| Formula | Space group | Case | Functional | Remark | Result | measured |
|---|---|---|---|---|---|---|
| BaBrI | F-43m | at 4 GPa | DFT-PBE | - | average volume per atom 38.6 Å^3/atom | - |
| CuPt-ordered In0.5Ga0.5As | R3m, no. 160 | - | MACE-MPA-0 (machine-learned potential) | - | elastic constant C44 20.41 GPa; Voigt-Reuss-Hill Poisson ratio ν_VRH 0.312; estimated Vickers hardness (empirical correlation) 3.459 GPa; polycrystalline longitudinal sound velocity 4.023 km/s; transverse sound velocity vt of the polycrystalline aggregate 2.104 km/s; θD from the mean sound velocity 234.1 K | - |
| demicheleite-(Cl) (BiSCl) | - | - | PBE+D3(BJ) | without LO-TO splitting | highest Γ-point phonon frequency 294 1/cm | - |
| BiSb3Te6 | - | atomically thin sheet, +2% in-plane biaxial strain | RPBE+D3 | - | electron affinity (EA) 4.31 eV | - |
| L12 Pt3Sn | - | ε_biax = -2.25% in the (110) plane | PET-OMAD-S (machine-learned potential) | - | average volume per atom 15.8 Å^3/atom | unstrained Pt3Sn (Pm-3m): volume = 16.00 Å³/atom (diffraction) |
| NiSnV2O8 | C2/m | - | DFT (LDA) | doubtful | electron effective mass 2.85 m0 | - |
| Fe3PtB4 | Pm | on the lattice of Fe3CoB4 | DFT-PBEsol | - | net magnetization 0.26 μB/atom | - |
| SnMoS4 | P2/m, no. 10 | - | DFT (LDA) | - | electronic density of states near the Fermi level (within about 0.2 eV) 0.411 states/eV per atom | - |
| MoRuSi | F-43m, no. 216 | - | DFT-PBE | doubtful | electronic density of states near the Fermi level (within about 0.2 eV) 0.128 states/eV per atom | - |
| GaSb3Se3Te3 | Cm, no. 8 | with the lattice vectors of ScSb3Se3Te3 | PBE+D3(BJ) | - | average nearest-neighbor distance ⟨dNN⟩ 2.665 angstrom; average of the 5 shortest interatomic distances from the Ga site 2.770 angstrom | - |
| Zr2WMoN4 | Cm | +1% biaxial strain in the (001) plane | DFT-r2SCAN | - | largest Zr–ligand distance in the first coordination shell 2.347 angstrom; εzz (z normal to the (001) plane) -0.621 % | - |
| InNbCS | R3m, no. 160 | - | PET-OMat-S (machine-learned potential) | - | elastic constant C44 29.83 GPa; Voigt-Reuss-Hill Poisson ratio ν_VRH 0.193; polycrystalline longitudinal sound velocity 4.492 km/s; transverse sound velocity vt of the polycrystalline aggregate 2.771 km/s; θD from the mean sound velocity 348.3 K | - |